DFT results

Task: estimate the mBEEF result for a neutral Sn vacancy (V_Sn) (next to 1 Ge and 3 Sn) in ordered Sn0.5Ge0.25Si0.25 (P63mc) (32-atom supercell, referenced to the pure elements) (remark: doubtful: it includes the strain energy of another functional's geometry).
Answer: defect formation energy 0.89 eV

Task: estimate the SevenNet-l3i5 (machine-learned potential) result for a neutral Cu-on-Pd antisite defect (Cu_Pd) (4-fold site) in CuPd3O6 (Cmmm) (30-atom supercell, referenced to the pure elements).
Answer: defect formation energy -0.47 eV

Task: estimate the r²SCAN+rVV10 result for a (1 1 0) slab of IrFeRuSi (F-43m) (8.3 Å slab).
Answer: net moment 1.06 μB per atom

Q: What does hybrid DFT (HSE06) give for N substituting for O in AuO (I41/a) (1 in 16)?
A: The calculated widest gap near the Fermi level is 1.290 eV, the calculated gap between filled and empty levels is 1.290 eV, the net spin moment of the cell is 1 μB and the largest spin moment on one atom is 0.659 μB.

Q: What does DFT (PBEsol) give for a (100) film of Al3ZnBa (with a thickness of about 13 Å)?
A: The lattice constant a is 4.467 Å, the lattice constant b is 11.21 Å, the mean distance to the nearest neighbour is 2.798 Å and the height between the outermost atoms is 11.55 Å.

Task: estimate the hybrid DFT (HSE06) result for a (1 1 0) slab of AuNbZr2 (P4/mmm) (4.8 Å slab) (remark: doubtful: it includes the strain energy of another functional's geometry).
Answer: surface energy 1.70 J/m²

Task: estimate the MACE-MPA-0 (machine-learned potential) result for Ba2PbNb2O8 (R-3m).
Answer: volume 18.0 Å³ per atom

Q: What does MACE-MPA-0 (machine-learned potential) give for SnCdAg2S3Se (Cm)?
A: The shear modulus (Hill average) is 12.34 GPa, the Young's modulus (Hill average) is 33.96 GPa and the Poisson's ratio (Hill average) is 0.376.

Q: What does DFT (PBEsol) give for a neutral Al-on-Fe antisite in NbMnFeAl (F-43m) (32-atom cell)?
A: The mean outward shift of the defect site's first shell of neighbours is 0.055 Å and the largest shift of a host atom is 0.064 Å.

Q: What does DFT (PBEsol) give for Sc4CNSeS (P2/m)?
A: The density of states within about 0.4 eV of the Fermi level is 0.261 states/eV per atom and the energy of mixing from Sc4CNSe2 and Sc4CNS2 in the P2/m structure is 10.23 meV/atom.

Task: estimate the DFT (PBEsol) result for ZnSnO3 (R32).
Answer: bulk modulus 171 GPa

Q: What does DFT (PBEsol) give for Zn4SSe2Te (Amm2)?
A: The volume is 22.9 Å³ per atom.

Task: estimate the DFT (r2SCAN) result for RuIr2Co2 (P-3m1) (remark: doubtful: it includes the strain energy of another functional's geometry).
Answer: energy of formation 0.03 eV per atom

Task: estimate the mTASK result for Zr2Sn (Pnma).
Answer: calculated band gap 0.00 eV

Task: estimate the MACE-MPA-0 (machine-learned potential) result for a neutral Rh-on-Zn antisite defect (Rh_Zn) in Zn3Rh2La (P6/mmm) (36-atom supercell, referenced to the pure elements).
Answer: defect formation energy 0.26 eV

Task: estimate the DFT (r2SCAN) result for L10 RhV.
Answer: volume 13.4 Å³ per atom
Measurements on it find a volume of 13.58 Å³/atom (diffraction).